Calculated properties

When ScZn2LiSe4 [I-42m, No. 121] is calculated with HISS, the effective mass of electrons is 0.31 m_0. When Ag2CaSiSTe3 [Cm, No. 8] is calculated with r2SCANh+SOC, the calculated minimum direct energy gap is 2.188 eV. We ran r2SCAN meta-GGA on MgKSbCl6 [P312, No. 149] and found that its V/N is 29.7 Å³ per atom. We ran DFT (PBEsol) on Au4PdYb [F-43m, No. 216] and found that its K0 is 136 GPa. We ran r2SCAN meta-GGA on ReGe [P2_13, No. 198] and found that its calculated density is 14.62 g/cm^3, its mean nearest-neighbour (NN) spacing is 2.449 Å, its lattice parameter a is 4.899 Å and its mean Ge-site bond distance (CN = 13) is 2.817 Å. When Hg2SnTl2Te4 [C2/m, No. 12] is calculated with DFT (PBEsol), the V/N is 31.5 Å³ per atom. When VHfTi2Ge2 [P-4m2, No. 115] is calculated with DFT (PBEsol), the V/N is 16.2 Å³ per atom. We ran r2SCAN meta-GGA on InCu5 [C2/m, No. 12] (biaxial ε∥ = +3%, (001) plane) and found that its V/N is 13.5 Å³ per atom. We ran DFT (PBEsol) on AgK5O2S [P4/mmm, No. 123] (with the lattice vectors of K5AuO2S) and found that its lowest zone-center optical phonon frequency (negative if imaginary) is 49.31 cm^-1. When Ca2PdNiZn [Imm2] (-1.5% biaxial strain in the (001) plane) is calculated with r2SCAN meta-GGA, the DOS near EF (about ±0.2 eV) is 0.442 states/eV per atom, the ΔE vs. the undeformed cell is 2.884 meV per atom and the average of the two in-plane principal stresses (tension taken as positive) is -1.501 GPa. We ran r2SCAN meta-GGA on AgCNTe [Cm, No. 8] and found that its highest Γ-point phonon frequency of the simulation cell is 2201 cm^-1. When SnCdLi2Te2Se2 [Fmm2, No. 42] is calculated with DFT (PBEsol) (remark: doubtful), the static dielectric constant ε0 is 10.4. We ran DFT (PBEsol) on AlGaN2 [Pmmn, No. 59] ([010]–[001] shear strain: +1.5%) and found that its ΔE vs. the undeformed cell is 1.593 meV per atom and its τ_shear is 3.840 GPa. We ran PET-MAD-S 1.6 (machine-learned potential) on Ga3InAs2Sb2 [Amm2, No. 38] and found that its K0 is 53 GPa. We ran DFT (PBEsol) on Cu2Zn3Y [Cmmm, No. 65] and found that its DOS near EF (about ±0.2 eV) is 0.477 states/eV per atom, its Voigt–Reuss–Hill shear modulus is 49.57 GPa, its E_Hill is 128.7 GPa, its νH is 0.298, its longitudinal wave velocity of the polycrystalline aggregate is 4.822 km/s and its shear sound speed (polycrystalline) is 2.587 km/s. We ran DFT-LDA on CuO [I4_1/a, No. 88] and found that its DOS near EF (about ±0.4 eV) is 0.473 states/eV per atom. We ran AM05 on Ti4GaC2Se [P-6m2] and found that its DOS near EF (about ±0.2 eV) is 0.264 states/eV per atom. We ran WC on In6Hf [Fm-3m, No. 225] and found that its V/N is 24.4 Å³ per atom. When RbAsTe2 [R3m, No. 160] is calculated with PET-MAD-S 1.6+D3(BJ) (machine-learned potential) (remark: without LO-TO splitting), the highest phonon wavenumber at q = 0 (without LO–TO splitting) is 187 cm^-1. We ran PET-OMat-S (machine-learned potential) on Sr2ZnSbBi [Cmc2_1, No. 36] and found that its Voigt–Reuss–Hill shear modulus is 17.15 GPa, its E_Hill is 43.18 GPa, its highest Γ-point phonon frequency of the simulation cell is 150.4 cm^-1, its νH is 0.259, its longitudinal wave velocity of the polycrystalline aggregate is 3.059 km/s and its shear sound speed (polycrystalline) is 1.745 km/s. We ran r2SCAN+rVV10 on AlRhNi2 [P4/mmm, No. 123] and found that its DOS near EF (about ±0.2 eV) is 0.719 states/eV per atom, its avg. Fermi velocity vF is 3.605 10⁵ m/s, its DOS spin polarization near EF is -24.70 % and its maximum local spin moment is 0.531 Bohr magnetons. We ran DFT (PBEsol) on SnPb2MgSe4 [C2/m, No. 12] (under 3 GPa) and found that its V/N is 24.7 Å³ per atom. We ran DFT-LDA on Al2RuTi [P4/mmm, No. 123] and found that its DOS near EF (about ±0.2 eV) is 0.912 states/eV per atom and its avg. Fermi velocity vF is 3.177 10⁵ m/s. We ran SevenNet-l3i5 (machine-learned potential) on Zr3SiC [Pm-3m, No. 221] (remark: without LO-TO splitting) and found that its highest phonon wavenumber at q = 0 (without LO–TO splitting) is 353 cm^-1. When Cu2TlAlSe4 [I-42m] is calculated with HSE06 hybrid DFT, the effective mass of electrons is 0.09 m_0. When PdCs2F3Cl [Amm2, No. 38] is calculated with PET-MAD-S 1.6+D3(BJ) (machine-learned potential), the V/N is 25.3 Å³ per atom. We ran DFT-LDA on CdP2 [Pna21] and found that its V/N is 22.2 Å³ per atom. As measured, it has a volume of 23.07 Å³/atom (diffraction). We ran vdW-DF2 on Al2Mg2Te4Se [P-3m1, No. 164] and found that its V/N is 31.4 Å³ per atom. We ran PET-OMat-S (machine-learned potential) on IrTi [Pnma, No. 62] and found that its V/N is 15.4 Å³ per atom. Experiment gives IrTi (P4/mmm) a volume of 15.21 Å³/atom (diffraction). We ran HSE06 hybrid DFT on TaSi2C3 [P3m1, No. 156] (-1% [0001] uniaxial strain) and found that its V/N is 11.5 Å³ per atom. When Al3Ga2AgMg3 [P-62m, No. 189] is calculated with r2SCAN+SOC, the DOS near EF (about ±0.2 eV) is 0.329 states/eV per atom. When Co6ZrHfSc4 [I4/mmm, No. 139] is calculated with DFT (PBEsol), the lowest zone-center optical phonon frequency (negative if imaginary) is 85.98 cm^-1.